DFT results

Ge2SeTe (Pmn21) / r²SCAN+rVV10 / formation energy from the elements -0.10 eV/atom
Al2ZnSe4 (R-3m) / r²SCAN+D3(BJ) / volume 23.2 Å³ per atom [measured: Al2ZnSe4 (I-4): volume 23.58 Å³/atom (diffraction)]
Au5Mn (Cmmm) / r²SCAN / polycrystalline longitudinal sound velocity 3.208 km/s / S-wave velocity of the polycrystalline material 1.157 km/s / elastic Debye temperature θ_D 151.5 K
Zr3NbAl2N2 (P3m1) / PET-MAD-S 1.6 (machine-learned potential) / C44 119.0 GPa / polycrystalline Poisson's ratio ν (Hill average) 0.221 / polycrystalline longitudinal sound velocity 6.955 km/s / S-wave velocity of the polycrystalline material 4.162 km/s / elastic Debye temperature θ_D 546.1 K
Cd5Be3S7Te (Cm) / r²SCAN / orientationally averaged effective hole mass (harmonic average) 0.571 mₑ / median of the optical transition energies 6.276 eV
SnGe3Se2Te2 (R3m) / r²SCAN+rVV10 / formation energy from the elements -0.16 eV/atom
Sr2Ge3O8 (C2/m) / LAK (remark: doubtful: it includes the strain energy of another functional's geometry) / formation energy from the elements -2.39 eV/atom
MnP-type NiSi, +2.25% shear strain between [001] and [010] / r²SCAN / average DOS within approximately ±0.2 eV of the Fermi level 0.266 states/eV per atom / strain energy per atom 2.268 meV per atom / shear stress 2.680 GPa